Calculated properties

La2W4SiGe3C2 in #107
functional: HSE
volume: 16.7 Å³/atom

La2Rh3Ni in R-3m
functional: HSE12s
volume: 17.8 Å³/atom

Ca2PF in #59, +2% (001) biaxial strain
functional: HSE
volume: 21.9 Å³/atom

In4BiN3 in #215
functional: GGA-PBEsol
volume: 19.8 Å³/atom

KGaSnS4 in #82
functional: LDA
volume: 26.2 Å³/atom

SiO2 in #1
functional: PET-OMat-S (machine-learned potential)
volume: 17.5 Å³/atom
experiment: volume 14.74 Å³/atom (diffraction)

SrMgIn4Pd2 in Immm
functional: HISS
volume: 23.1 Å³/atom

CaMgZn2Cd in #119
functional: r²SCAN+D4
volume: 21.5 Å³/atom